With vdW-DF-cx, we obtain for LaHCl in R-3m a volume of 22.2 Å³ per atom.
Calculations on wurtz-kesterite Cu2ZnGeO4 with r2SCAN yield a volume of 11.8 Å³ per atom.
With r2SCAN, we obtain for SrIrBe2 in R-3m a volume of 17.8 Å³ per atom.
Calculations on ScPS in Pnma with r2SCAN yield a volume of 17.0 Å³ per atom.
With vdW-DF-cx, we obtain for CaIn2O2Cl4 in C2/m a volume of 22.0 Å³ per atom.
With r2SCAN+rVV10, we obtain for chalcopyrite MgSnAs2 a volume of 27.4 Å³ per atom.
With r2SCAN, we obtain for Gd2O2Se in P-3m1 a volume of 18.0 Å³ per atom. In the lab, it shows a volume of 17.81 Å³/atom (diffraction).
With r2SCAN, we obtain for Nb3V2GeSi2 in Cmcm a volume of 14.9 Å³ per atom.
With PBE, we obtain for AcIr2 intermetallic in Fd-3m a volume of 20.3 Å³ per atom.
Calculations on Au2InGa2Sn intermetallic in R3m with r2SCAN+rVV10 yield a volume of 21.5 Å³ per atom.
With r2SCAN, we obtain for Ti3Mo2Ga3 intermetallic in P6_3/mcm a volume of 16.0 Å³ per atom.
Calculations on SrYSi4N7 in P6_3mc with r2SCAN yield a volume of 11.8 Å³ per atom. Measurements on SrYSi4N7 (P63mc) find a volume of 11.57 Å³/atom (diffraction).